Benchmark for C3H8Cl4N2O2W (P21/c)

Volume: calculated: r2SCAN+rVV10 12.85 Å³/atom | experiment: 13.45 Å³/atom (100 K, diffraction)